DFT results

Y11ThTa3TcO28 [P2] / r²SCAN / mean atomic volume 13.3 A^3/atom
Ca2MgPd13Si2 [P4mm] / r²SCAN / mean atomic volume 16.1 A^3/atom
CuNb4Se8 [C2/m] / r2SCAN+rVV10 / mean atomic volume 20.6 A^3/atom
LuBiO4 [Cmmm] / r2SCAN+rVV10 / mean atomic volume 13.8 A^3/atom
CoInRhSc [F-43m] / r²SCAN / mean atomic volume 16.0 A^3/atom
ThAl4 [P6/mmm] / r²SCAN / mean atomic volume 23.4 A^3/atom
AlLiMg2Te4 [I-42m] / r²SCAN / mean atomic volume 32.1 A^3/atom
Sr3Lu2Si3O12 [Ia-3d] / r2SCAN+rVV10 / mean atomic volume 12.8 A^3/atom
NaS2Se2SnSr4 [P2/c] / r²SCAN / mean atomic volume 29.4 A^3/atom
Ba4SrH4(CN2)3 [Pba2] / r²SCAN / mean atomic volume 17.1 A^3/atom
AcP2Ru2 [I4/mmm] / r²SCAN / mean atomic volume 18.8 A^3/atom
N2O3Ti3 [C2/m] / HSE06 / mean atomic volume 11.0 A^3/atom
PdSbSeTa6 [P4mm] / rev-vdW-DF2 / mean atomic volume 18.9 A^3/atom
LuRh2 Laves phase / r²SCAN / mean atomic volume 17.0 A^3/atom; vs lab value: volume = 17.04 Å³/atom (diffraction)
AsB7O12 [P21/c] / r²SCAN / mean atomic volume 12.7 A^3/atom
CsH3O4Ti [R-3m] / HSE06 / mean atomic volume 15.6 A^3/atom
As2Rh2Tl [I4/mmm] / r²SCAN / mean atomic volume 21.4 A^3/atom
Sc2CF [I41/amd] / r²SCAN / mean atomic volume 12.8 A^3/atom
chalcopyrite As2GaIn / r2SCAN+rVV10 / mean atomic volume 25.2 A^3/atom
CsHf8Cu4Si8P4Se4Br [Cmmm] / r2SCAN+rVV10 / mean atomic volume 18.4 A^3/atom
Fe2GaV3O12 [Cmcm] / r2SCAN+U / mean atomic volume 11.8 A^3/atom
Ni6S8Tl3 [Amm2] / r²SCAN / mean atomic volume 21.8 A^3/atom
Cu18Ga8In9O36Tl [P-3m1] / r²SCAN / mean atomic volume 12.5 A^3/atom
Li4HgCdSn2S8 [P-4] / r2SCAN+rVV10 / mean atomic volume 22.5 A^3/atom
AgBr2ClGaH2Si3 [P-1] / r²SCAN / mean atomic volume 22.1 A^3/atom
Ag2NiSn3 [P63/mmc] / r2SCAN+rVV10 / mean atomic volume 20.5 A^3/atom
AsIn4P2Sb [I-42m] / r2SCAN+rVV10 / mean atomic volume 28.2 A^3/atom
Ba2ZnMoO6 [Fm-3m] / r²SCAN / mean atomic volume 13.3 A^3/atom
Ni2GaSn2 [P-3m1] / r²SCAN / mean atomic volume 16.8 A^3/atom
Ga3LaPd2 [P6/mmm] / r²SCAN / mean atomic volume 18.3 A^3/atom; vs lab value: volume = 18.29 Å³/atom (diffraction)
CdCON2H4Cl2 [P-1] / r2SCAN+rVV10 / mean atomic volume 12.8 A^3/atom; vs lab value: volume = 13.31 Å³/atom (diffraction)
PdTe2V [Pmna] / r2SCAN+rVV10 / mean atomic volume 23.6 A^3/atom